ZrTiS3Se [P3m1] | vdW-DF-C09 | volume per atom: 21 Å³ per atom
K2NiAs2 [Cmcm], -2.4% biaxial strain in the (100) plane | PET-OMat-S+D3(BJ) (machine-learned potential) | volume per atom: 24 Å³ per atom [observed: unstrained K2NiAs2 (Cmcm): volume 26.32 Å³/atom (diffraction)]
BiSb5Te6 [P3m1], +1.6% biaxial strain in the (0001) plane | PBE+D3(BJ) | volume per atom: 32 Å³ per atom
cubic magnesium germanide | PET-OMAD-S (machine-learned potential) | volume per atom: 21 Å³ per atom
As2P5I3 [Cm], at 8 GPa | PBE+D3(BJ) | volume per atom: 20 Å³ per atom
ordered Hf0.5Zr0.5N [P-3m1], P-3m1 order with 12% unlike pairs | PET-MAD-S 1.6 (machine-learned potential) | volume per atom: 12 Å³ per atom
Ba3ZrTi2O9 [Pmm2], +2% uniaxial strain along [001] | MACE-MPA-0 (machine-learned potential) | volume per atom: 14 Å³ per atom
ordered Sn0.25Ge0.5Si0.25O2 [Cmm2] | MACE-MPA-0+D3(BJ) (machine-learned potential) | volume per atom: 10 Å³ per atom
21R-silicon carbide [R3m] | PET-MAD-S 1.6 (machine-learned potential) | volume per atom: 10 Å³ per atom [observed: SiC (P3m1): volume 10.35 Å³/atom (diffraction)]
double perovskite cesium sodium yttrium chloride | PBEsol | volume per atom: 30 Å³ per atom [observed: volume 30.97 Å³/atom (diffraction)]
Fe2CoNi [P4/mmm], -0.5% uniaxial strain along [001] | PET-OMat-S (machine-learned potential) | volume per atom: 11 Å³ per atom
hafnium orthosilicate (HfSiO4) [P-3m1], at 1 GPa | PBEsol | volume per atom: 22 Å³ per atom [observed: HfSiO4 (I41/amd) at ambient pressure: volume 10.73 Å³/atom (diffraction)]
ordered Hf0.5Zr0.5Ge0.5Si0.5O4 [I-4], -0.8% biaxial strain in the (001) plane | PBE | volume per atom: 10 Å³ per atom
tungsten disulphide (WS2) [P6_3/mmc], +1% biaxial strain in the (0001) plane | PBE+D3(BJ) | volume per atom: 18 Å³ per atom [observed: unstrained WS2 (P63/mmc): volume 17.68 Å³/atom (diffraction)]
CoNiSi2 [Pmn21], +2% biaxial strain in the (100) plane | GFN1-xTB (tight binding) | volume per atom: 13 Å³ per atom
Zn5Ge [R32] | PET-OMat-S (machine-learned potential) (remark: doubtful: it relaxed to a cell whose proportions differ from the given one's by over 8%) | volume per atom: 17 Å³ per atom